First-principles data

HSE06 hybrid DFT gives tetragonal PtAuSn4 intermetallic [No. 123] a calculated band gap of 0.00 eV.
SevenNet-l3i5 (machine-learned potential) predicts that CuAl3As2Te2 [P-4m2] has a bulk modulus of 59 GPa.
evGW0@r2SCAN predicts that rhombohedral ordered Mg0.4Zn0.6S0.8Te0.2 [No. 160] has a calculated smallest direct gap of 1.862 eV.
PET-OMat-S (machine-learned potential) predicts that tetragonal yttrium gold nickel germanide (YAuNiGe2) [No. 119] has a shear modulus (Hill average) of 31.41 GPa, a Young's modulus (Hill average) of 85.63 GPa, an elastic constant C11 of 138.1 GPa, an elastic constant C12 of 64.93 GPa, an elastic constant C13 of 98.40 GPa and an elastic constant C33 of 160.9 GPa.
r2SCAN meta-GGA gives orthorhombic Fr2AgBiBr3Cl3 [No. 42] a density of 5.345 g/cm³, a mean distance to the nearest neighbour of 2.984 Å, a lattice constant a of 10.92 Å, a lattice constant b of 11.34 Å, a lattice constant c of 11.13 Å and a mean distance from Cl to its 2 nearest neighbours of 2.726 Å.
r2SCAN+D3(BJ) predicts that SrAg4P2 [R-3m] has a volume of 19.4 Å³/atom.
evGW0@r2SCAN gives monoclinic ordered Mg0.25Zn0.75S0.5Te0.5 [No. 5] ([100] axis strained uniaxially by -1.6%) a calculated band gap of 3.05 eV.
r2SCAN meta-GGA predicts that anti-CdI2-type Ti2O [No. 164] ([1-100] axis strained uniaxially by +2%) (remark: without LO-TO splitting) has a highest zone-center phonon of 493 cm-1.
GGA-PBEsol gives hexagonal Ga2S3 ((0001) in-plane biaxial strain of +2%) (remark: without LO-TO splitting) a highest zone-center phonon of 391 cm-1. Experimentally, unstrained Ga2S3 (Cc) has a highest zone-centre phonon of 411 cm⁻¹ (powder, infrared spectroscopy).
MACE-MPA-0 (machine-learned potential) predicts that tetragonal Ba5Sb2OTe [No. 123] (lattice parameters set to Ba5Sb2OSe values) (remark: without LO-TO splitting) has a highest zone-center phonon of 195 cm-1.
BEEF-vdW predicts that Ti3Sn [Pm-3m] (+0.8% biaxial strain in the (001) plane) has a density of states within about 0.2 eV of the Fermi level of 1.537 states/eV per atom, a mean Fermi velocity of 1.900 10⁵ m/s, an energy relative to the unstrained cell of 0.302 meV/atom and a mean in-plane stress, positive in tension of 0.275 GPa.
r2SCAN meta-GGA gives orthorhombic ordered Al1.5Ga0.5SbBi [No. 42] a mean distance from Al to its 4 nearest neighbours of 2.714 Å.
r2SCAN meta-GGA predicts that α2-Ti3Al has a volume of 16.6 Å³/atom. In experiments on Ti3Al (P63/mmc), the volume is 16.72 Å³/atom (300 K, diffraction).
SevenNet-0 (machine-learned potential) gives hexagonal ZrPtZn intermetallic [No. 189] a lowest optical phonon at the zone centre (negative if imaginary) of 38.15 cm⁻¹.
HSE06 hybrid DFT predicts that Cs5HBr2F2 [C2/m] has a calculated band gap of 4.21 eV.
PET-OMat-S (machine-learned potential) predicts that cubic lithium oxide (Li2O) [No. 225] ((110) plane strained biaxially by -4.5%, remaining dimensions unchanged) has an energy relative to the unstrained cell of 23.45 meV/atom and a mean in-plane stress, positive in tension of -11.29 GPa.